Se (space group P3121), +2.4% biaxial strain in the (0001) plane, other dimensions held | revPBE+D3(BJ) | lowest zone-centre optic mode frequency (negative when imaginary): 126.8 1/cm
monoclinic Cu4ClI3 (space group Cm), +5.4% [001]/[010] shear strain | HSE03 | calculated electronic band gap: 2.03 eV
NiAs-type molybdenum mononitride (space group P63/mmc), +2% strain along the [1-100] axis, no transverse cell relaxation | PET-OMAD-S (machine-learned potential) | strain energy: 5.953 meV/atom | uniaxial stress (tension positive): 9.625 GPa
cubic perovskite lead metastannate | DFT (PBE) | average volume per atom: 14.1 Å³/atom [expt.: PbSnO3 (Fd-3m): volume 15.39 Å³/atom (diffraction)]
tetragonal WTiO4 (space group I-4m2), +2.4% [100]/[001] shear strain | DFT (PBE) | density of states within about 0.2 eV of the Fermi energy: 0.334 states/eV per atom | strain energy: 1.188 meV/atom | shearing stress (τ): 1.387 GPa
tetragonal In6Sb5Bi (space group P-4m2) | DFT (PBE) | compression modulus: 36 GPa
trigonal SbVAs2Cl2 (space group P3m1), in the unit cell of SbNbAs2Cl2 | DFT (LDA) | calculated electronic band gap: 0.00 eV
tetragonal nickel selenide (space group P42/mmc) | DFT (PBEsol) | lowest zone-centre optic mode frequency (negative when imaginary): 119.8 1/cm
tetragonal Bi2IrAlO6 (space group P4/mmm) | vdW-DF-cx | density of states within about 0.2 eV of the Fermi energy: 0.266 states/eV per atom
Zn5S2Se2Te (space group I-4m2), +2% uniaxial strain along [001] | DFT (PBEsol) | strain energy: 1.274 meV/atom | uniaxial stress (tension positive): 0.991 GPa
TaPtSi2 (space group Pmn21) | PET-OMAD-S (machine-learned potential) | compression modulus: 197 GPa
NiPdIn2 (space group C2/m) | PET-OMat-S (machine-learned potential) | modulus of rigidity (Hill average): 42.65 GPa | aggregate Young's modulus Y (VRH): 112.3 GPa | Poisson's ratio νH in the Hill approximation: 0.317 | longitudinal sound velocity vl (polycrystalline): 4.335 km/s | vt (polycrystal): 2.244 km/s | Debye temperature ΘD from the average sound velocity: 278.6 K
LiAu2 (space group P6/mmm) | DFT (PBEsol) (remark: doubtful) | average volume per atom: 17.0 Å³/atom
monoclinic AlVAs2I2 (space group Cm) | SCAN | density of states within about 0.2 eV of the Fermi energy: 0.145 states/eV per atom | spin polarization near the Fermi level: -10.05 % | largest single-site spin moment (m_max): 1.094 Bohr magnetons
tetragonal ZrPCl (space group P-4m2), under an applied pressure of 2 GPa | MACE-MPA-0 (machine-learned potential) | average volume per atom: 22.2 Å³/atom
L12 PtFe3 | DFT (PBE) | average volume per atom: 13.1 Å³/atom [expt.: volume 14.49 Å³/atom (diffraction)]
orthorhombic STO (space group Amm2) | SCAN | average volume per atom: 12.0 Å³/atom [expt.: SrTiO3 (Pm-3m): volume 11.85 Å³/atom (diffraction)]
cubic cerium hexaboride (space group Pm-3m) | DFT (r2SCAN) | compression modulus: 177 GPa [expt.: bulk modulus 168 GPa (200 K, from elastic constants)]
Co (space group Fm-3m), -2.4% biaxial strain in the (001) plane | DFT (r2SCAN) | average volume per atom: 10.6 Å³/atom [expt.: unstrained Co (Fm-3m): volume 11.13 Å³/atom (diffraction)]
trigonal InGaSSe (space group P-3m1) | HSE06@PBE | calculated minimum direct band gap: 1.346 eV
orthorhombic MgZn3O4 (space group Amm2), uniaxially strained by -3% along [010] | PW91 | calculated minimum direct band gap: 1.308 eV [expt.: MgZn3O4 (alloy, P63mc): band gap 3.83 eV (film, optical absorption)]
cubic CsTlBr3 (space group Pm-3m) | SevenNet-0 (machine-learned potential) | compression modulus: 17 GPa
trigonal Ru2PtAg (space group P3m1), under an applied pressure of 12 GPa | DFT (PBEsol) | density of states within about 0.4 eV of the Fermi energy: 0.646 states/eV per atom
tetragonal BaCaZr2O6 (space group P4/mmm) | MACE-MPA-0 (machine-learned potential) | average volume per atom: 14.9 Å³/atom